Crystal & Symmetry & System & Theory & Remark & Result & experiment \\
\hline
ordered Ge$_{0.75}$Si$_{0.25}$O$_2$ & C2, No. 5 & $\mathrm{Sb_{Ge}}$ (site 2 of 2), 1 in 6 & PBEsol & - & computed largest spacing between adjacent energy levels near the Fermi level 1.841 eV; computed HOMO-LUMO energy gap ΔE$_{HL}$ 0.347 eV & - \\
Cd$_2$HgS$_2$Se & P3m1, No. 156 & neutral $\mathrm{V_{S}}$ (next to 4 Cd), 24-atom cell & PBE & - & computed largest spacing between adjacent energy levels near the Fermi level 0.540 eV; computed HOMO-LUMO energy gap ΔE$_{HL}$ 0.540 eV & - \\
2H-carborundum & - & $\mathrm{N_{C}}$, 1 in 18 & SCAN & - & computed largest spacing between adjacent energy levels near the Fermi level 2.782 eV; computed HOMO-LUMO energy gap ΔE$_{HL}$ 0.000 eV & undoped SiC (2H, P63mc): band gap = 3.3 eV (298 K, indirect, approximate) \\
ZnCdGaAl3O8 & R3m & neutral Al vacancy, 28-atom cell & r²SCAN+rVV10 & - & computed largest spacing between adjacent energy levels near the Fermi level 2.589 eV; computed HOMO-LUMO energy gap ΔE$_{HL}$ 0.000 eV & - \\
ordered Ge$_{0.3}$Si$_{0.7}$ & P1, No. 1 & - & PBEsol & doubtful: the k-points may have missed a band edge, or a crossing of bands & computed largest spacing between adjacent energy levels near the Fermi level 0.481 eV; computed HOMO-LUMO energy gap ΔE$_{HL}$ 0.481 eV & Ge0.3Si0.7 (alloy, amorphous): optical gap = 1.5 eV (film, hydrogenated (a-Si1-xGex:H)) \\
ordered GaSe$_{0.75}$S$_{0.25}$ & P3m1, No. 156 & $\mathrm{Hg_{Ga}}$ (site 2 of 8), 12.5% Hg & HSE06 & doubtful: the cells may be in different spin or electronic states, so their differences needn't come from the stated change & computed largest spacing between adjacent energy levels near the Fermi level 0.777 eV & - \\
AgCd$_2$CCl & P4mm, No. 99 & $\mathrm{P_{C}}$, 1 in 8 & r2SCAN & - & computed largest spacing between adjacent energy levels near the Fermi level 1.074 eV; computed HOMO-LUMO energy gap ΔE$_{HL}$ 0.000 eV & - \\
ScCu$_3$In$_2$O$_6$ & C2/m, No. 12 & neutral $\mathrm{Sc_{In}}$, 36-atom cell & r2SCAN & - & computed largest spacing between adjacent energy levels near the Fermi level 1.561 eV; computed HOMO-LUMO energy gap ΔE$_{HL}$ 1.561 eV & - \\
ordered In$_{0.75}$Al$_{0.25}$N & Pm, No. 6 & - & PBE & - & computed largest spacing between adjacent energy levels near the Fermi level 0.293 eV; computed HOMO-LUMO energy gap ΔE$_{HL}$ 0.293 eV & - \\
defect chalcopyrite cadmium aluminum selenide & I$\bar{4}$, No. 82 & neutral $\mathrm{V_{Al}}$ (site 1 of 2), 35-atom cell & HSE06@PBE & - & computed largest spacing between adjacent energy levels near the Fermi level 1.292 eV; computed HOMO-LUMO energy gap ΔE$_{HL}$ 1.292 eV; net spin magnetic moment per cell 1 μ_B; largest single-site spin moment (m$_{max}$) 0.202 μ_B & CdAl2Se4 (I-4): optical gap = 2.95 eV (assuming a direct transition, at room temperature, by optical transmittance and reflectance, on a single crystal) \\
zinc-blende SiGe & F-43m & Ga substituting for Si, 1 in 16 & r2SCAN & doubtful: the k-points may have missed a band edge, or a crossing of bands & computed largest spacing between adjacent energy levels near the Fermi level 0.806 eV; computed HOMO-LUMO energy gap ΔE$_{HL}$ 0.000 eV & Si0.5Ge0.5 (alloy, amorphous): optical gap = 1.43 eV (film, hydrogenated a-Si,Ge:H, about 50 at.% Ge, magnetron sputtered, Tauc plot) \\
Li2CdSnS4 & Pmn21 & As substituting for S (site 2 of 3), 1 in 16 & HSE06@PBE & - & computed largest spacing between adjacent energy levels near the Fermi level 1.596 eV; computed HOMO-LUMO energy gap ΔE$_{HL}$ 1.596 eV; net spin magnetic moment per cell 1 μ_B; largest single-site spin moment (m$_{max}$) 0.290 μ_B & undoped Li2CdSnS4 (Pmn21): optical gap = 3.26 eV (diffuse-reflectance spectroscopy) \\
zinc metasilicate (ZnSiO$_3$) & C2/m, No. 12 & - & B3LYP+D3(BJ)-ATM & - & computed largest spacing between adjacent energy levels near the Fermi level 4.862 eV; computed HOMO-LUMO energy gap ΔE$_{HL}$ 4.862 eV & - \\
Mg$_2$SnGeO$_6$ & R3, No. 146 & neutral $\mathrm{Ge_{i}}$, 40-atom cell & HSEsol & - & computed largest spacing between adjacent energy levels near the Fermi level 2.796 eV; computed HOMO-LUMO energy gap ΔE$_{HL}$ 2.796 eV & - \\
tetragonal barium dioxide & - & - & PBEsol & - & computed largest spacing between adjacent energy levels near the Fermi level 2.092 eV; computed HOMO-LUMO energy gap ΔE$_{HL}$ 2.092 eV & - \\
Y$_3$In$_2$Al$_2$GaN$_8$ & Cm, No. 8 & neutral $\mathrm{Ga_{i}}$, 32-atom cell & LDA & - & computed largest spacing between adjacent energy levels near the Fermi level 0.501 eV; computed HOMO-LUMO energy gap ΔE$_{HL}$ 0.000 eV & - \\